[r²SCAN] zinc(II) sulfide (ZnS) in F-43m, #216, tensile axis ∥ [100], all other σij = 0 (remark: on a k-mesh that may miss the band edges): calculated bandgap under a tensile strain of 27.5% = 0.90 eV, calculated bandgap under a tensile strain of 30% = 0.64 eV
[HSE06 on r2SCAN geometries] germanium (Ge) in Fd-3m, #227, ordered S-for-Ge substitution (1 per 16 Ge sites), Ge15S (R3m), uncharged cell, stretched in the [111] direction with all other strains free to relax (remark: on a coarse k-mesh that may miss the band edges): Eg at the highest stress reached in r2SCAN (highest filled to lowest empty state, 0 if the impurity supplies carriers) = 0.00 eV
[r²SCAN] gallium(III) nitride (GaN) in P63mc, #186, (10-10) cleavage through a layer of substitutional Sc on Ga sites, wurtzite, 1.51 Sc atoms/nm² (1 per 4 primitive surface cells), charge-neutral supercell, cleaved across an interlayer spacing of 1.84 Å, both faces terminated by Ga and N (remark: on a k-mesh that may miss the band edges): calculated band gap at a rigid opening of 0.25 Å = 2.20 eV, calculated band gap at a rigid opening of 0.45 Å = 2.00 eV, calculated band gap at a rigid opening of 0.65 Å = 1.78 eV, calculated band gap at a rigid opening of 0.9 Å = 1.51 eV, calculated band gap at a rigid opening of 1.4 Å = 1.09 eV, calculated band gap at a rigid opening of 2.2 Å = 0.78 eV
[HSE06 on r2SCAN+rVV10 geometries] WS2 in P63/mmc, 2H polytype, in shear on (10-10) along [-12-10], other stresses relaxed (remark: past the first instability in r2SCAN+rVV10; on a coarse k-mesh that may miss the band edges): Eg at the r2SCAN+rVV10 peak stress = 1.31 eV
[HSE06 on r2SCAN geometries] gallium(III) antimonide (GaSb) in F-43m, #216, biaxial tension, εxx = εyy, σzz = 0, z ⊥ (111) (remark: on a coarse k-mesh that may miss the band edges): band-gap energy at the highest point of the r2SCAN stress–strain curve = 0.00 eV
[r²SCAN] triniobium aluminide (Nb3Al) in Pm-3n, #223, free-standing [111] NW (diameter 0.63 nm), 16 atoms/cell, cell formula Al4Nb12 (remark: partly reconstructed from the ideal cut; magnetic here, unlike the bulk, perhaps spuriously; functionals differ widely on its moments; its moments gain little, and may vanish with more k-points): calculated band gap energy Eg = 0.05 eV; vs observed: undoped Nb3Al (Pm-3n): band gap 0 eV (a metal, no gap)
[HSE06 on r2SCAN geometries] table salt (NaCl) in Fm-3m, #225, sheared along [11-2] on (111), cell otherwise free to relax (remark: past the first instability in r2SCAN; on a coarse k-mesh that may miss the band edges): band-gap energy at the highest point of the r2SCAN stress–strain curve = 5.37 eV
[PBEsol on rescaled r2SCAN geometries] hafnium mononitride (HfN) in Fm-3m, #225, free-standing [110] NW (diameter 0.43 nm), 4 atoms/cell, cell formula Hf2N2 (remark: another spin state competes): calculated band gap energy Eg = 0.43 eV; vs observed: undoped HfN (Fm-3m): band gap 0 eV (a metal, no gap)
[HSE06 on r2SCAN geometries] aluminium antimonide (AlSb) in F-43m, #216, tensile axis ∥ [110], all other σij = 0 (remark: on a coarse k-mesh that may miss the band edges): band-gap energy at the highest point of the r2SCAN stress–strain curve = 0.00 eV